DFT results

## InSb, in the GaSb lattice
PET-OMat-S (machine-learned potential) results
remark: without LO-TO splitting
highest zone-center phonon frequency: 210 cm-1
experimental value: unstrained InSb (zinc blende, F-43m): highest zone-centre phonon 180 cm⁻¹ (Raman spectroscopy)

## Zn2SnSiO6 in R3, No. 146
rigid-ion Morse (force field) results
remark: without LO-TO splitting
highest zone-center phonon frequency: 835 cm-1

## hexagonal ReB2, under uniaxial strain of -2% in the [1-100] direction
r²SCAN results
remark: without LO-TO splitting
highest zone-center phonon frequency: 807 cm-1

## Ga4Al2P5Sb in Pm, on the lattice of Ga4Al2As5Sb
PET-MAD-S 1.6 (machine-learned potential) results
remark: without LO-TO splitting
highest zone-center phonon frequency: 395 cm-1

## Sn2GeSi in P3m1, No. 156
PBE results
remark: without LO-TO splitting
highest zone-center phonon frequency: 326 cm-1

## MoSb in P-6m2, No. 187
PET-MAD-S 1.6 (machine-learned potential) results
remark: without LO-TO splitting
highest zone-center phonon frequency: 250 cm-1

## GaAlCO in P3m1, No. 156, +3.6% strain along [0001], no Poisson relaxation
PBEsol results
remark: without LO-TO splitting
highest zone-center phonon frequency: 645 cm-1

## HfZrO4 in P-4m2, No. 115, shear strain of +6.75% between the [001] and [110] directions
PBEsol results
remark: without LO-TO splitting
highest zone-center phonon frequency: 660 cm-1

## NbTiSi4 in Amm2, No. 38
PET-OMat-S (machine-learned potential) results
remark: without LO-TO splitting
highest zone-center phonon frequency: 437 cm-1

## HfSnS4 in P-4m2
vdW-DF results
remark: without LO-TO splitting
highest zone-center phonon frequency: 354 cm-1

## Pd2Si in I4/mmm
LDA results
remark: without LO-TO splitting
highest zone-center phonon frequency: 340 cm-1

## RuNi in P4/mmm, No. 123
PET-OMat-S (machine-learned potential) results
remark: without LO-TO splitting
highest zone-center phonon frequency: 231 cm-1

## TaNi2 in I4/mmm, No. 139, under an applied pressure of 5 GPa
PBEsol results
remark: doubtful: differences from other cells or methods may come from unequal k-meshes, smearings or other settings; without LO-TO splitting
highest zone-center phonon frequency: 263 cm-1

## Zn2Hg2S2TeSe in Pm, No. 6
Stillinger-Weber (force field) results
remark: without LO-TO splitting
highest zone-center phonon frequency: 404 cm-1

## SnSiO4 in Cmmm, No. 65, shear strain of +1.8% between the [100] and [001] directions
PBE results
remark: without LO-TO splitting
highest zone-center phonon frequency: 802 cm-1

## K3BiSbCl9 in P3m1, No. 156
PET-MAD-S 1.6 (machine-learned potential) results
remark: without LO-TO splitting
highest zone-center phonon frequency: 311 cm-1

## Zn2STe in R3m, No. 160, under uniaxial strain of +0.75% in the [0001] direction
Stillinger-Weber (force field) results
remark: without LO-TO splitting
highest zone-center phonon frequency: 418 cm-1

## In4P2NSb in Cm
PET-MAD-S 1.6 (machine-learned potential) results
remark: without LO-TO splitting
highest zone-center phonon frequency: 494 cm-1

## TiGe2O6 in C2, No. 5
PBEsol results
remark: without LO-TO splitting
highest zone-center phonon frequency: 944 cm-1

## KCu4O3 in P4/mmm
PBEsol results
remark: without LO-TO splitting
highest zone-center phonon frequency: 442 cm-1

## Ga2AlN3 in P3m1, +3% biaxial strain in the (0001) plane
PET-MAD-S 1.6 (machine-learned potential) results
remark: without LO-TO splitting
highest zone-center phonon frequency: 748 cm-1

## Cd3ZnSn2O8 in Pm
SevenNet-l3i5 (machine-learned potential) results
remark: without LO-TO splitting
highest zone-center phonon frequency: 587 cm-1

## delta-TiCu, under uniaxial strain of +3.6% in the [100] direction
r²SCAN results
remark: without LO-TO splitting
highest zone-center phonon frequency: 239 cm-1

## TlNaF2 in R-3m
PBEsol results
remark: without LO-TO splitting
highest zone-center phonon frequency: 291 cm-1